When Ni3S2 (R32) is measured, the volume is 13.60 Å³/atom (diffraction).
Q: What does DFT (r2SCAN) give for Ni3S2 [R32]?
A: The volume is 13 Å³/atom.

Q: What does DFT (PBEsol) give for Al3CuGaMgO8 [R3m]?
A: The volume is 10 Å³/atom.

Q: What does PBE+D3(BJ) give for 2H-tin disulfide (-1% uniaxial strain along [1-100])?
A: The volume is 22 Å³/atom.

Measurements on SiC (P63mc) find a volume of 10.34 Å³/atom (diffraction).
Q: What does DFT (LDA) give for 2H-silicon carbide?
A: The volume is 10 Å³/atom.

Q: What does PET-OMat-S (machine-learned potential) give for HfO4V [Pc] (+1% biaxial strain in the (001) plane)?
A: The volume is 11 Å³/atom.

Task: estimate the SevenNet-l3i5+D3(BJ) (machine-learned potential) result for BaO6SrTe2 [Pm] (+3% biaxial strain in the (001) plane).
Answer: volume 18 Å³/atom

Task: estimate the PBE+D3(BJ) result for SSeSn [P6_3mc] (-1.5% biaxial strain in the (0001) plane).
Answer: volume 24 Å³/atom

Task: estimate the Stillinger-Weber (force field) result for Cd2Zn2S3Se [Cm].
Answer: volume 23 Å³/atom

Task: estimate the DFT (PBE) result for Hf4MnPb2 [I4/mcm].
Answer: volume 23 Å³/atom

Q: What does DFT (r2SCAN) give for Al2As5In4Sb [Cm] (-2% biaxial strain in the (100) plane)?
A: The volume is 27 Å³/atom.

Task: estimate the MACE-MPA-0 (machine-learned potential) result for GaIn3Se2Te2 [F222] (-0.75% biaxial strain in the (010) plane).
Answer: volume 30 Å³/atom

When unstrained BN (F-43m) is measured, the volume is 5.91 Å³/atom (diffraction).
Task: estimate the DFT (PBEsol) result for boron nitride (BN) [F-43m] (-3% uniaxial strain along [111]).
Answer: volume 6 Å³/atom

Q: What does DFT (PBE) give for Al5As2PSb2 [Cm] (+1.2% uniaxial strain along [001])?
A: The volume is 26 Å³/atom.

Q: What does SevenNet-l3i5 (machine-learned potential) give for Co3NiSi8 [Cmmm]?
A: The volume is 13 Å³/atom.

Task: estimate the DFT (PBE) result for PdRuSi2 [Pmn2_1].
Answer: volume 14 Å³/atom

As measured, GaSe (P-6m2) has a volume of 24.14 Å³/atom (diffraction).
Task: estimate the PET-OMAD-S+D3(BJ) (machine-learned potential) result for 2H epsilon-gallium selenide.
Answer: volume 23 Å³/atom

Q: What does DFT (PBEsol) give for Co3PtSi4 [Amm2]?
A: The volume is 12 Å³/atom.

Q: What does PET-OMat-S (machine-learned potential) give for BaHg [Pm-3m] (+2% biaxial strain in the (001) plane)?
A: The volume is 39 Å³/atom.

Q: What does PBE+U give for O6PbSrTi2 [P4mm] (remark: doubtful)?
A: The volume is 13 Å³/atom.

Task: estimate the DFT (PBE) result for H4Na2NiO10Se2 [P-1] (+2% biaxial strain in the (100) plane).
Answer: volume 11 Å³/atom

Q: What does MACE-MPA-0 (machine-learned potential) give for ordered AlAs0.5Sb0.5 [P-4m2]?
A: The volume is 26 Å³/atom.

Q: What does r2SCAN+D3(BJ) give for Ga3O6Sc [R-3] (R-3 order with 29% unlike pairs)?
A: The volume is 10 Å³/atom.

Q: What does DFT (LDA) give for boron antimonide (BSb) [P-6m2]?
A: The volume is 22 Å³/atom.

As measured, unstrained Cs2SnCl6 (Fm-3m) has a volume of 30.97 Å³/atom (diffraction).
Q: What does CHGNet 0.3.0 (machine-learned potential) give for vacancy-ordered double perovskite Cs2SnCl6 [Fm-3m] (-3% biaxial strain in the (001) plane)?
A: The volume is 34 Å³/atom.

Experiment gives SrZrO3 (Pnma) a volume of 13.79 Å³/atom (diffraction).
Task: estimate the PET-OMat-S (machine-learned potential) result for strontium zirconate (SrZrO3) [P6_3/mmc].
Answer: volume 15 Å³/atom

Task: estimate the DFT (PBE) result for Ni4Zn [R-3m].
Answer: volume 11 Å³/atom

Task: estimate the PET-OMat-S (machine-learned potential) result for Co3Ir2Si10 [R-3m] (-0.8% biaxial strain in the (010) plane).
Answer: volume 14 Å³/atom

Task: estimate the GFN1-xTB (tight binding) result for ordered In0.5Ga0.5P [Cm] (-0.75% uniaxial strain along [100]).
Answer: volume 24 Å³/atom

Experiment gives CaO6Sr2W (P21/c) at ambient pressure a volume of 13.84 Å³/atom (293 K, diffraction).
Q: What does DFT (PBEsol) give for CaO6Sr2W [Fm-3m] (at 4 GPa)?
A: The volume is 13 Å³/atom.

Q: What does rev-vdW-DF2 give for Bi3GeSbTe7 [P3m1]?
A: The volume is 33 Å³/atom.

Task: estimate the DFT (LDA) result for Mo6S8Sb [R-3] (+1.5% biaxial strain in the (0001) plane).
Answer: volume 18 Å³/atom

Task: estimate the DFT (PBE) result for In2SbP [P-4m2].
Answer: volume 31 Å³/atom